Computed values

- tin telluride (SnTe) (Fm3̄m, #225), with the lattice vectors of GeTe: PBEsol (remark: doubtful) mean density of states in a window of roughly ±0.2 eV centred on EF 0.117 states/eV per atom
- zinc metastannate (ZnSnO₃) (C2/m, #12): PBE length of lattice vector a 13.04 angstrom, lattice parameter b 3.276 angstrom, length of lattice vector c 6.174 angstrom, ρ_calc 6.026 g/cm3, average nearest-neighbor distance 1.988 angstrom, cell angle beta (conventional cell) 104.2 °
- CsCl-type PdZr: SCAN mean density of states in a window of roughly ±0.2 eV centred on EF 0.998 states/eV per atom, average Fermi velocity 5.326 10⁵ m/s
- NiCoFe₂ (Pmmm, #47), under biaxial strain of +1% in the (001) plane: LDA net magnetization 1.18 μB per atom
- wurtzite zinc selenide, under biaxial strain of +2% in the (0001) plane: optB88-vdW energy relative to the unstrained structure 7.053 meV per atom, mean biaxial stress (tension positive) 2.214 GPa
- AlGaO₃ (R3̄, #148), under uniaxial strain of -3% in the [112̄0] direction, other dimensions fixed: PBE energy relative to the unstrained structure 10.99 meV per atom, σ (uniaxial, tension positive) -12.81 GPa
- rock-salt hafnium carbide, under biaxial strain of +0.5% in the (001) plane: PBEsol mean density of states in a window of roughly ±0.2 eV centred on EF 0.144 states/eV per atom, energy relative to the unstrained structure 1.123 meV per atom, mean biaxial stress (tension positive) 2.975 GPa
- ordered MgSe₀.₂₅Te₀.₇₅ (R3m, #160): PBEsol directionally averaged hole effective mass (harmonic mean) 0.449 m_0
- Hg₃PtSe₃Te (P4/mmm, #123): r²SCAN V/N 23.2 Å³/atom
- WPbS₂Se₂ (P2/m, #10), uniaxial strain ∥ [001]: -0.8%: rev-vdW-DF2 V/N 23.0 Å³/atom
- AlBN₂ (P4̄m2, #115), under biaxial strain of -1% in the (100) plane: PBE lowest optical-branch frequency at the BZ center (negative for an imaginary mode) 427.5 cm-1, relative permittivity εr (electronic contribution, averaged over directions) 4.795, static refractive index n(0) averaged over directions 2.190
- SnGe₃SSe₃ (Pmm2, #25), uniaxial strain ∥ [001]: +1.5%: r²SCAN calculated energy gap 0.00 eV
- In₂RbCsCl₆ (F4̄3m, #216): optB88-vdW calculated energy gap 1.47 eV
- TaZrHf₂O₈ (Pmm2, #25): MS2 (remark: doubtful) mean density of states in a window of roughly ±0.4 eV centred on EF 0.286 states/eV per atom
- TiCu₂Ir (F4̄3m, #216): PBE mean density of states in a window of roughly ±0.2 eV centred on EF 0.667 states/eV per atom, average Fermi velocity 3.793 10⁵ m/s
- CdSbInS4 (I-4): HSE06@PBE calculated direct band gap 1.970 eV
- cubic cadmium sulfide (F4̄3m, #216): PBE (remark: without LO-TO splitting) highest-frequency Γ mode without LO–TO splitting 218 cm-1 [experiment: CdS (F-43m): highest zone-centre phonon = 246 cm⁻¹ (film, 4.1 nm, 100 K, in situ resonant Raman)]
- ordered Ge₀.₆Si₀.₄ (R3̄m, #166), under biaxial strain of -2.4% in the (0001) plane: Tersoff (force field) energy relative to the unstrained structure 15.93 meV per atom, mean biaxial stress (tension positive) -5.088 GPa
- TaW2MoSe8 (Pmm2): rev-vdW-DF2 E_form -0.64 eV atom⁻¹
- MgCoO2 (Pmn21), -1% biaxial strain in the (010) plane: PET-OMat-S (machine-learned potential) V/N 12.2 Å³/atom
- chalcopyrite cadmium tin arsenide (I4̄2d, #122): revPBE calculated energy gap 0.00 eV [experiment: band gap = 0.26 eV (chalcopyrite, 298 K)]
- Al₃Cu (P4/mmm, #123): PBEsol aggregate shear-wave velocity VS 3.603 km s⁻¹, Debye characteristic temperature from elastic data 487.2 K
- Bi₂LaLi (P4/nmm, #129), uniaxial strain ∥ [110]: +1.5%: PBE (remark: doubtful) mean density of states in a window of roughly ±0.2 eV centred on EF 0.331 states/eV per atom
- InRuZrMg (P4mm, #99), uniaxial strain ∥ [110]: +1.5%: PET-MAD-S 1.6 (machine-learned potential) V/N 19.2 Å³/atom